PBEsol+SOC predicts that GaFe2Mn in Fm-3m, no. 225 (lattice parameters set to MnFe2Si values) has an electronic DOS in a window of about ±0.2 eV centered on the Fermi energy of 0.392 states/eV per atom, a largest atomic spin magnetic moment of 2.191 μB and a largest orbital moment magnitude on any atom of 0.006 μB. HSEsol predicts that PdCo4Pt in P2/m, no. 10 (lattice parameters set to MnCo4Pd values) (remark: doubtful: a control may not isolate what it is meant to, or may not be quite as described) has an electronic DOS in a window of about ±0.2 eV centered on the Fermi energy of 0.388 states/eV per atom, a DOS spin polarization near E_F of -38.56 % and a largest atomic spin magnetic moment of 2.250 μB. DFT (PBEsol) gives ZnPt3Ag2 in P4/mmm, no. 123 an electronic DOS in a window of about ±0.2 eV centered on the Fermi energy of 0.437 states/eV per atom, a G_Hill of 58.11 GPa, a Young's modulus (Voigt–Reuss–Hill average) of 158.5 GPa, an elastic stiffness constant C11 of 305.4 GPa, an elastic stiffness constant C12 of 119.9 GPa and an elastic stiffness constant C13 of 168.3 GPa. r2SCAN meta-GGA gives Zn6Zr2Sc in P6/mmm, no. 191 an electronic DOS in a window of about ±0.2 eV centered on the Fermi energy of 0.613 states/eV per atom. WC gives SnGaTi4N2 in P-6m2, no. 187 an electronic DOS in a window of about ±0.2 eV centered on the Fermi energy of 0.552 states/eV per atom. LDA+U+SOC gives Pd2LaBaSb2 in P-3m1, no. 164 an electronic DOS in a window of about ±0.2 eV centered on the Fermi energy of 0.481 states/eV per atom. OFR2 gives Sc4As3Se in Cmmm (on the lattice of Sc4Sb3Se) an electronic DOS in a window of about ±0.2 eV centered on the Fermi energy of 0.336 states/eV per atom. HSE06+D3(BJ) predicts that V3S2 in I4/mmm, no. 139 (P = 3 GPa) has an electronic DOS in a window of about ±0.2 eV centered on the Fermi energy of 0.345 states/eV per atom. r2SCAN meta-GGA gives NiTa3 in Pm-3n, no. 223 (lattice parameters set to V3Ni values) an electronic DOS in a window of about ±0.2 eV centered on the Fermi energy of 0.787 states/eV per atom and a largest atomic spin magnetic moment of 0.000 μB. SCAN predicts that Ga3PBi2 in P3m1, no. 156 has an electronic DOS in a window of about ±0.2 eV centered on the Fermi energy of 0.126 states/eV per atom. In experiments on unstrained Ni0.5Pt0.5 (alloy, Fm-3m), the ordered moment is 0.28 μB (for Ni, magnetic diffuse neutron scattering). DFT-LDA predicts that PtNi in R-3m, no. 166 (+2.25% biaxial strain parallel to (10-10)) has an electronic DOS in a window of about ±0.2 eV centered on the Fermi energy of 1.663 states/eV per atom, a Fermi velocity averaged over the Fermi surface of 3.065 10⁵ m/s, a DOS spin polarization near E_F of -68.30 % and a largest atomic spin magnetic moment of 0.767 μB. WC gives Ag3CdPt6 in Pm, no. 6 an electronic DOS in a window of about ±0.2 eV centered on the Fermi energy of 0.641 states/eV per atom. HISS predicts that zincblende manganese mononitride in F-43m, no. 216 has an electronic DOS in a window of about ±0.2 eV centered on the Fermi energy of 0.165 states/eV per atom and a Fermi velocity averaged over the Fermi surface of 1.839 10⁵ m/s. HSE06 hybrid DFT predicts that W5Ti3 in Cmmm, no. 65 has an electronic DOS in a window of about ±0.2 eV centered on the Fermi energy of 1.006 states/eV per atom. r²SCAN-L gives YLiAu4 in R3m an electronic DOS in a window of about ±0.2 eV centered on the Fermi energy of 0.512 states/eV per atom. rVV10 gives Pd2HfSr in P4/mmm, no. 123 an electronic DOS in a window of about ±0.2 eV centered on the Fermi energy of 0.613 states/eV per atom and a Fermi velocity averaged over the Fermi surface of 4.533 10⁵ m/s. mBEEF predicts that Zn2C in P6_3/mmc, no. 194 has an electronic DOS in a window of about ±0.2 eV centered on the Fermi energy of 0.323 states/eV per atom. r²SCAN+SOC predicts that Ni3Ge in P6_3/mmc, no. 194 has an electronic DOS in a window of about ±0.2 eV centered on the Fermi energy of 0.644 states/eV per atom. DFT (PBEsol) predicts that Ti2S3 (titanium(III) sulfide) in C2/m, no. 12 has an electronic DOS in a window of about ±0.2 eV centered on the Fermi energy of 0.561 states/eV per atom. SCAN+rVV10 gives CuTi3N in P6_3/mmc, no. 194 (lattice parameters set to Ti3AuN values) an electronic DOS in a window of about ±0.2 eV centered on the Fermi energy of 0.736 states/eV per atom. DFT (PBEsol) predicts that VGeP in P4/nmm, no. 129 (lattice parameters set to TaGeP values) has an electronic DOS in a window of about ±0.2 eV centered on the Fermi energy of 0.366 states/eV per atom. PBEsol+SOC gives TiZr2Si6 in C222, no. 21 an electronic DOS in a window of about ±0.2 eV centered on the Fermi energy of 0.468 states/eV per atom. DFT (PBEsol) predicts that MoTiSi3C5 in P3m1, no. 156 has an electronic DOS in a window of about ±0.2 eV centered on the Fermi energy of 0.331 states/eV per atom. HSE06 hybrid DFT gives AuHf5 in Cmmm, no. 65 an electronic DOS in a window of about ±0.2 eV centered on the Fermi energy of 0.778 states/eV per atom.